{"compound": "manganese indium carbide Mn3InC", "space_group": "#221", "system": "at the lattice parameters of Ti3InC", "method": "PBE", "DOS within ~0.2 eV of EF [states/eV per atom]": 0.592, "spin polarization near the Fermi level [%]": -49.59, "maximum site-projected spin moment [Bohr magnetons]": 3.452}
{"compound": "beta-CdP2", "method": "PET-OMat-S (machine-learned potential)", "mean atomic volume [Å^3/atom]": 24.0, "observed": "volume 23.04 Å³/atom (diffraction)"}
{"compound": "Sb2FeAlO6", "space_group": "C2/m", "method": "PBE", "remark": "doubtful", "maximum site-projected spin moment [Bohr magnetons]": 2.164}
{"compound": "β-FeB", "space_group": "#62", "system": "(001) biaxial strain, ε∥ = +1.6%, ε⊥ = 0", "method": "r2SCAN", "DOS within ~0.2 eV of EF [states/eV per atom]": 0.586, "spin polarization near the Fermi level [%]": -41.73, "maximum site-projected spin moment [Bohr magnetons]": 2.056, "observed": "unstrained FeB (Pnma): ordered moment 1.1 μB (for Fe, 4 K, magnetisation)"}
{"compound": "YLiOTe", "space_group": "#156", "method": "LAK", "hole conductivity effective mass (directional harmonic mean) [m_0]": 0.401}
{"compound": "yttrium scandium aluminum nitride YScAlN3", "space_group": "#156", "method": "r²SCAN+D3(BJ)", "Debye temperature derived from elastic moduli [K]": 744.1}
{"compound": "Nb4S3Se4Te", "space_group": "P3m1", "method": "rev-vdW-DF2", "calculated band-gap energy [eV]": 0.00}
{"compound": "double perovskite Cs2AgInBr6", "space_group": "#225", "method": "PBE", "cell parameter a [Å]": 11.21, "density [g/cc]": 4.561, "avg. NN distance rNN [Å]": 2.996, "observed": "a = 11 Å (cubic double perovskite, powder, XRD)"}
{"compound": "Lu2S3", "space_group": "R-3c", "method": "rSCAN", "calculated minimum direct band gap [eV]": 3.116}
{"compound": "hafnium tantalum niobium nitride HfTaNbN3", "space_group": "#107", "method": "SevenNet-l3i5 (machine-learned potential)", "remark": "doubtful: it relaxed to a cell whose proportions differ from the given one's by over 8%", "E_form [eV/atom]": -1.26}
{"compound": "NaBaTiBiO6", "space_group": "F-43m", "system": "at 12 GPa", "method": "PBE", "calculated band-gap energy [eV]": 1.26}
{"compound": "lead titanium tin oxide PbTi2SnO6", "space_group": "#225", "method": "MACE-MPA-0 (machine-learned potential)", "remark": "without LO-TO splitting", "ω_max(Γ) [cm-1]": 770}
{"compound": "delta2-MoN", "system": "ε = +3% along [1-100], all other strain components zero", "method": "PBE", "avg. NN distance rNN [Å]": 2.193, "minimum first-shell coordination distance d_min of N [Å]": 2.193, "largest N–ligand distance in the first coordination shell [Å]": 2.201}
{"compound": "chromium niobium sulfide CrNbS4", "space_group": "#187", "system": "(0001) in-plane biaxial strain of -1.2%", "method": "PBE", "remark": "doubtful", "DOS within ~0.2 eV of EF [states/eV per atom]": 0.444}
{"compound": "gold zinc tin sulfide Au2ZnSnS4", "space_group": "#121", "method": "PBEsol", "mean atomic volume [Å^3/atom]": 22.1}
{"compound": "Ni-Al compound NiAl", "space_group": "#166", "system": "(0001) in-plane biaxial strain of +4.5%", "method": "PBEsol", "calculated band-gap energy [eV]": 0.00, "observed": "unstrained NiAl (CsCl structure, Pm-3m): band gap 0 eV (metallic, no gap)"}
{"compound": "S", "space_group": "#152", "method": "LDA", "remark": "doubtful: it relaxed to a cell whose proportions differ from the given one's by over 8%", "electron effective mass m* [m_0]": 0.92}
{"compound": "Be2Zn2S3Se", "space_group": "#156", "method": "SevenNet-0 (machine-learned potential)", "B0 [GPa]": 70}
{"compound": "FeNi3", "space_group": "Pm-3m", "system": "on the lattice of FePd3", "method": "optB88-vdW", "DOS within ~0.2 eV of EF [states/eV per atom]": 0.953, "mean Fermi speed [10⁵ m/s]": 2.648, "spin polarization near the Fermi level [%]": -62.82, "maximum site-projected spin moment [Bohr magnetons]": 3.181, "observed": "unstrained FeNi3 (phase not stated): ordered moment 2.97 μB (for Fe, ordered alloy, order about 0.9 assumed, neutron diffraction)"}
{"compound": "barium palladium nickel arsenide BaPdNiAs2", "space_group": "#119", "system": "(110) biaxial strain, ε∥ = +1%, ε⊥ = 0", "method": "MACE-MPA-0 (machine-learned potential)", "total energy per atom referenced to zero strain [meV/atom]": 1.573, "⟨σ∥⟩ (tension positive) [GPa]": 1.135}
{"compound": "CuPt-type InGaP2", "system": "(0001) in-plane biaxial strain of -1.5%", "method": "GLLB-SC", "electron effective mass m* [m_0]": 0.12, "observed": "InGaP2 (partially ordered, R3m): electron mass 0.08 m_e (film, from linear shift of interface free-electron to acceptor line in GaAs/InGaP2 heterostructure, magneto-photoluminescence)"}
{"compound": "Au-Ag-Al compound Au5Ag6Al3", "space_group": "#156", "method": "PBEsol", "density [g/cc]": 12.29, "avg. NN distance rNN [Å]": 2.765, "cell parameter a [Å]": 2.912, "lattice parameter c [Å]": 31.50, "⟨dNN⟩ (Al site, 12-fold coordination) [Å]": 2.813}
{"compound": "PtCuOSe", "space_group": "#160", "system": "(10-10) biaxial strain, ε∥ = -1.5%, ε⊥ = 0", "method": "PBEsol", "avg. NN distance rNN [Å]": 2.053, "minimum first-shell coordination distance d_min of Cu [Å]": 1.967, "largest Cu–ligand distance in the first coordination shell [Å]": 1.968}
{"compound": "Sb5GaN4As2", "space_group": "#157", "system": "at the lattice parameters of In5GaN4As2", "method": "PBE", "DOS within ~0.4 eV of EF [states/eV per atom]": 0.482}